ZnS (zinc sulfide) [P3m1, No. 156] | GW (G0W0@r2SCAN) | calculated bandgap: 3.4 eV; vs experimental value: ZnS (β, zincblende, F-43m): band gap 3.84 eV
ordered GaSe0.25S0.75 [Cm, No. 8] | PET-MAD-S 1.6+D3(BJ) (machine-learned potential) | VRH shear modulus G: 21.45 GPa | E_Hill: 54.08 GPa | polycrystalline Poisson's ratio ν (Hill average): 0.261
AgNiS2 [P63/mmc, No. 194], +0.75% biaxial strain in the (0001) plane | DFT (r2SCAN) | strain along the (0001) plane normal: -0.320 %
Sc2Ag2Cu2InSn [P-4m2, No. 115] | DFT (r2SCAN) | bulk modulus B_0: 102 GPa
Hf3NbZn8 [P3m1, No. 156] | DFT (PBEsol) | electronic density of states near the Fermi level (within about 0.4 eV): 0.852 states/eV per atom
YC [Cmcm] | rMS-RPBEl | mean atomic volume: 16 Å³ per atom
Rh4CuNiAl6 [C2/m, No. 12] | vdW-DF-cx | calculated bandgap: 0.0 eV
Sn5Se6 [R-3m, No. 166] | SCAN+rVV10 | calculated bandgap: 0.0 eV
Cu2CdGeS2Te2 [C2] | hybrid DFT (HSE06) | calculated bandgap: 0.7 eV
CaAuHg3 [I4mm, No. 107] | DFT (r2SCAN) | formation energy from the elements: -0.3 eV atom⁻¹
KAgC2N2 [R-3m, No. 166], -3% uniaxial strain along [1-100] | DFT (PBEsol) | mean atomic volume: 23 Å³ per atom; vs experimental value: unstrained KAgC2N2 (P-31c): volume 23.02 Å³/atom (diffraction)
2H-cadmium iodide | r2SCAN+rVV10 (remark: without LO-TO splitting) | ω_max(Γ): 135 cm^-1
AuGeSb [F-43m, No. 216] | hybrid DFT (HSE06) | mean atomic volume: 23 Å³ per atom
NaIBr2 [R-3m] | DFT (PBEsol) | calculated E_g (direct): 1.298 eV
HfZrIr2Co2In2 [P-4m2, No. 115], -1.6% biaxial strain in the (001) plane | HSE03 | calculated bandgap: 0.0 eV
CaLa2RhO6 [R-3], -2.25% biaxial strain in the (0001) plane, other dimensions held | DFT (r2SCAN) | net magnetic moment μ: 0.1 μ_B/atom
AuNaS [Cmcm, No. 63] | DFT (PBEsol) | density: 6.146 g/cm^3 | mean NN distance: 2.472 Å | a-axis length: 5.508 Å | b-axis length: 7.010 Å | cell parameter along the c axis: 7.054 Å | average distance from the Na site to its 3 nearest neighbors: 2.846 Å
Pd5Ni [C2/m] | EAM (force field) | frequency of the lowest Γ-point optical mode (negative values denote imaginary frequencies): 86.58 cm^-1
TiMnPdCd [Pmmm, No. 47], +1.5% biaxial strain in the (010) plane | PET-OMat-S (machine-learned potential) (remark: doubtful: it relaxed to a cell whose proportions differ from the given one's by over 8%) | E_strain: 3.523 meV atom⁻¹ | average in-plane normal stress (+ tensile, − compressive): 2.284 GPa
WTi2Si2C5 [R3m, No. 160] | DFT (PBEsol) | formation energy from the elements: 0.1 eV atom⁻¹
MnCu3Zn4 [P4/mmm, No. 123], -1.5% biaxial strain in the (100) plane | DFT (r2SCAN) (remark: doubtful) | E_strain: 2.890 meV atom⁻¹ | average in-plane normal stress (+ tensile, − compressive): -2.275 GPa
ordered Hg0.5Mg0.5S [R3m, No. 160] | DFT (PBEsol) | frequency of the lowest Γ-point optical mode (negative values denote imaginary frequencies): 43.16 cm^-1
Mo5S2Se4Te4 [P3m1] | hybrid DFT (HSE06) (remark: doubtful: it includes the strain energy of another functional's geometry) | formation energy from the elements: -0.3 eV atom⁻¹
Ti6MnCo [I4/mmm, No. 139], at 3 GPa | DFT (r2SCAN) | electronic density of states near the Fermi level (within about 0.2 eV): 1.076 states/eV per atom
ZrSnTe10 [Amm2, No. 38], at 2 GPa | rev-vdW-DF2 | mean atomic volume: 32 Å³ per atom
Ti2MoSi2 [P4/mbm, No. 127] | hybrid DFT (HSE06) | bulk modulus B_0: 191 GPa
rutile titanium dioxide | GFN1-xTB (tight binding) | mean atomic volume: 9 Å³ per atom; vs experimental value: volume 10.41 Å³/atom (diffraction)
Nb3Ti2Mo2 [R-3m] | PET-OMAD-S (machine-learned potential) | single-crystal elastic constant C44: 37.78 GPa | polycrystalline Poisson's ratio ν (Hill average): 0.409 | polycrystalline longitudinal sound velocity: 4.854 km/s | aggregate shear-wave velocity V_S: 1.907 km/s | θ_D from the mean sound velocity: 253.3 K
CFN [I4mm], at 2 GPa | r2SCAN+D3(BJ) | median of the optical transition energies: 9.582 eV
Sc5CoGa4 [P4/mmm, No. 123], -2% biaxial strain in the (001) plane | MS-PBEl | electronic density of states near the Fermi level (within about 0.2 eV): 0.393 states/eV per atom | degree of spin polarisation around E_F: 11.79 % | maximum atom-resolved spin moment: 1.281 Bohr magnetons
Al5NPAs3 [R3m, No. 160], at 1.5 GPa | optPBE-vdW | calculated bandgap: 0.0 eV
Cu2Ag [I4/mmm, No. 139] | DFT (r2SCAN) | density: 9.661 g/cm^3 | mean NN distance: 2.555 Å | a-axis length: 2.772 Å | cell parameter along the c axis: 10.51 Å | minimum distance from Ag to any other atom: 2.709 Å